{"formula": "TiPt8", "sg": "I4/mmm", "xc": "HSE06 hybrid DFT", "V/N [Å^3/atom]": 15.0, "experimental value": "volume = 14.96 Å³/atom (diffraction)"}
{"formula": "IrRhNi2", "sg": "I-4m2", "case": "Au substituting for Ir, 1 in 9", "xc": "r2SCAN+rVV10", "density of electronic states g(E) within roughly 0.4 eV on either side of the Fermi level [states/eV per atom]": 1.302}
{"formula": "MnCo4", "sg": "I4/m", "xc": "r2SCAN meta-GGA", "calculated band gap [eV]": 0.00}
{"formula": "K2BF6(010) surface", "sg": "Cm", "case": "5.2 Å film", "xc": "r2SCAN meta-GGA", "mean nearest-neighbor separation [Å]": 1.799, "film thickness (nucleus to nucleus) [Å]": 4.799, "minimum nearest-neighbour distance [Å]": 1.385}
{"formula": "YNi2Sb2", "case": "(100) film, about 9 Å thick (on the ordered crystal's own axes), with Cu for the outermost Ni", "xc": "HSEsol", "calculated band gap [eV]": 0.00}
{"formula": "Ti3Nb2W2N7", "sg": "P3m1", "case": "substitutional hafnium impurity at the tungsten site (Hf_W) (site 2 of 2), 25% Hf", "xc": "r2SCAN+D3(BJ)-ATM+SOC", "density of electronic states g(E) within roughly 0.4 eV on either side of the Fermi level [states/eV per atom]": 0.425}
{"formula": "Hf2MnRh", "sg": "P4/mmm", "case": "neutral rhodium-on-manganese antisite (Rh_Mn), 32-atom cell, from the pure elements", "xc": "HSE06 hybrid DFT", "remark": "doubtful: it includes the strain energy of another functional's geometry", "defect formation energy [eV]": -2.62}
{"formula": "Sr4O2TeSe", "sg": "Amm2", "xc": "SevenNet-l3i5 (machine-learned potential)", "V/N [Å^3/atom]": 27.5}
{"formula": "MgAu6Zn5(001) surface", "sg": "Immm", "case": "6.6 Å film", "xc": "DFT (PBEsol)", "work function Φ [eV]": 4.72}
{"formula": "PtCu3(0001) surface", "sg": "P6_3/mmc", "case": "6.3 Å film", "xc": "DFT-LDA", "remark": "doubtful", "work function Φ [eV]": 5.48}
{"formula": "Sn2GeSi11", "sg": "P1", "case": "substitutional indium impurity at the tin site (In_Sn) (next to 2 Si and 2 Sn), 1 in 4", "xc": "r2SCAN meta-GGA", "density of electronic states g(E) within roughly 0.4 eV on either side of the Fermi level [states/eV per atom]": 0.050}
{"formula": "Ba5BiAs2", "sg": "I4/mcm", "case": "neutral Ba vacancy (4-fold site), 32-atom cell", "xc": "vdW-DF-cx", "density of electronic states g(E) within roughly 0.4 eV on either side of the Fermi level [states/eV per atom]": 0.328}